DFT results

## Zr2Cu2GeSiP2 [P-4m2]
DFT (PBEsol) results
atomic volume: 15.0 Å³ per atom

## Hf3VN4 [P-6m2, hexagonal]
DFT (PBEsol) results
atomic volume: 10.7 Å³ per atom

## Sn5C2Ge3 [Cm, monoclinic]
HSE06 hybrid DFT results
atomic volume: 22.8 Å³ per atom

## In5GaP5Sb [Pmm2, orthorhombic]
PET-MAD-S 1.6 (machine-learned potential) results
atomic volume: 26.1 Å³ per atom

## Ag2GeSiS4 [Fmm2, orthorhombic]
rMS-RPBEl results
atomic volume: 22.1 Å³ per atom

## YGe [P21/m, monoclinic]
r2SCAN meta-GGA results
atomic volume: 22.7 Å³ per atom

## BeZnSe2 [P3m1, trigonal], -3% uniaxial strain parallel to [0001]
OFR2 results
atomic volume: 19.4 Å³ per atom

## CuGaSiO4 [Imma]
mBEEF results
atomic volume: 9.8 Å³ per atom

## NaScGeO4 [I-4]
SevenNet-l3i5 (machine-learned potential) results
atomic volume: 16.8 Å³ per atom

## Cu2CdSnS2Se2 [C2, monoclinic], ε_biax = +0.75% in the (001) plane
HSE06 hybrid DFT results
atomic volume: 23.3 Å³ per atom

## Mg2Sc [Fd-3m, cubic]
DFT (PBEsol) results
atomic volume: 22.9 Å³ per atom

## Zr2InAl [P4/mmm, tetragonal]
BLYP results
atomic volume: 21.6 Å³ per atom

## AlB2N3 [P3m1, trigonal]
PET-OMAD-S (machine-learned potential) results
atomic volume: 7.4 Å³ per atom

## lead disulfide [P63mc, hexagonal]
rVV10 results
remark: doubtful: it relaxed to a cell whose proportions differ from the given one's by over 8%
atomic volume: 24.6 Å³ per atom

## La4Sc [R-3m, rhombohedral], P = 0.5 GPa
HSE06 hybrid DFT results
atomic volume: 35.0 Å³ per atom

## SrCaMgAsSb [Cmc21]
HSE06 hybrid DFT results
atomic volume: 29.6 Å³ per atom

## PdPt5Ag2 [Immm, orthorhombic], +1.6% uniaxial strain parallel to [001]
HSE06 hybrid DFT results
atomic volume: 15.6 Å³ per atom

## H4GeNCl3 [R3, rhombohedral], P = 1 GPa
vdW-DF2 results
atomic volume: 17.5 Å³ per atom

## PtS2Cl2 [C2/m, monoclinic], +2.4% uniaxial strain parallel to [010]
PET-MAD-S 1.6+D3(BJ) (machine-learned potential) results
atomic volume: 20.9 Å³ per atom

## GaAl2N3 [I4/mmm, tetragonal], P = 5 GPa
r²SCANh results
atomic volume: 8.4 Å³ per atom

## AlBrI2 [P-1]
rVV10 results
atomic volume: 38.0 Å³ per atom

## PtGa2S4 [C2/m]
rVV10 results
atomic volume: 21.5 Å³ per atom

## V3Mo5 [P4/mmm, tetragonal], ε_biax = -1.5% in the (001) plane
r2SCAN meta-GGA results
atomic volume: 14.4 Å³ per atom

## Cs2LiInCl6 [P-3m1], +1.5% uniaxial strain along [1-100]
r2SCAN meta-GGA results
atomic volume: 29.3 Å³ per atom
measured: unstrained Cs2LiInCl6 (R-3m): volume 28.02 Å³/atom (diffraction)